First-principles data

ordered chalcopyrite zinc tin phosphide, [001] axis strained uniaxially by -0.8% | MVS | calculated band gap: 1.82 eV; vs experimental value: unstrained ZnSnP2 (chalcopyrite, I-42d): band gap = 1.66 eV (at Γ)
Ca2LaNbO6 (I4/m) | DFT-HSE06 | calculated band gap: 4.53 eV
rhombohedral Ta$_2$GaC (R3m) | OFR2 | calculated band gap: 0.00 eV
tetragonal BeZnS$_2$ (P-4m2) | DD-r2SCANH | calculated band gap: 4.59 eV
orthorhombic W$_3$VSe$_4$Te$_4$ (Pmm2) | r2SCAN+rVV10 | calculated band gap: 0.00 eV
cubic NaCdIrH$_6$ (F-43m), P = 7.5 GPa | r2SCAN+SOC | calculated band gap: 3.76 eV
tetragonal MgGa$_2$GeN$_4$ (I-42m) | DD-RSH-CAM | calculated band gap: 3.88 eV
rhombohedral FrFeF$_6$ (R-3m) | DFT-HSE06 | calculated band gap: 4.12 eV
tetragonal zirconia, -1% (100) biaxial strain | evGW0@PBEsol | calculated band gap: 5.88 eV; vs experimental value: unstrained ZrO2 (tetragonal, P42/nmc): band gap = 5.8 eV
hexagonal Hf$_3$Sn (P6$_3$/mmc) | HSEsol | calculated band gap: 0.00 eV
trigonal LiSnSb (P3m1) | DFT-r2SCAN | calculated band gap: 0.00 eV
Al3GaPNAs2 (Amm2) | DFT-r2SCAN | calculated band gap: 0.00 eV
trigonal Al$_2$BAs$_3$ (P3m1), [0001] axis strained uniaxially by +1% | N12 | calculated band gap: 0.48 eV
ZnO (P63mc) | evGW0@r2SCAN | calculated band gap: 2.58 eV; vs experimental value: ZnO (phase not stated): band gap = 3.25 eV (nominal ZnOx contact layer)
trigonal Ca$_3$Zn$_5$S$_5$Se$_3$ (P3m1) | DFT-r2SCAN | calculated band gap: 1.75 eV
monoclinic InSe (C2/m) | r2SCAN50 | calculated band gap: 3.77 eV; vs experimental value: InSe (ε and β): band gap = 1.25 eV (298 K, direct, approximate)
Ba2SrAl2As4 (C2/m) | HSE03 | calculated band gap: 0.65 eV
ScInN2 (P4/nmm) | DFT-HSE06 | calculated band gap: 1.55 eV
triclinic BaSr$_2$Ga$_3$ (P-1) | SOGGA11 | calculated band gap: 0.00 eV
monoclinic Au$_2$CdSiSe$_2$Te$_2$ (C2) | DFT-PBEsol | calculated band gap: 0.64 eV
tetragonal BaSr$_2$Y (P4/mmm) | rMS-RPBEl | calculated band gap: 0.00 eV
orthorhombic ScNiRh$_2$B$_2$ (Cccm) | DFT-HSE06 | calculated band gap: 0.00 eV
orthorhombic BeCdSeTe (Pmm2), [001] axis strained uniaxially by +0.5% | DFT (LDA) | calculated band gap: 0.81 eV
LiZnBO3 (P-1) | optPBE-vdW | calculated band gap: 3.91 eV
Li3CeBi2 (P-3m1), -1.5% biaxial strain in the (10-10) plane | DFT-r2SCAN | calculated band gap: 0.32 eV
trigonal barium zincate (BaZnO$_2$) (P3$_1$21), [1-100] axis strained uniaxially by -2% | DFT (LDA) | calculated band gap: 2.31 eV
Ga2AsP (Cm) | DFT-HSE06 | calculated band gap: 1.78 eV; vs experimental value: Ga2AsP (alloy, F-43m): band gap = 2.0 eV (300 K)
orthorhombic Zr$_3$Co (Cmcm) | vdW-DF-cx | calculated band gap: 0.00 eV
monoclinic Ca$_2$LaN$_2$ (C2/m) | DFT (LDA) | calculated band gap: 0.00 eV
tetragonal Sc$_2$HfGa (P4/mmm) | HSEsol | calculated band gap: 0.00 eV
monoclinic PdPtZn$_{10}$ (C2/m) | rMS-RPBEl | calculated band gap: 0.00 eV
trigonal RbLaSe$_2$ (P-3m1) | B3LYP | calculated band gap: 3.58 eV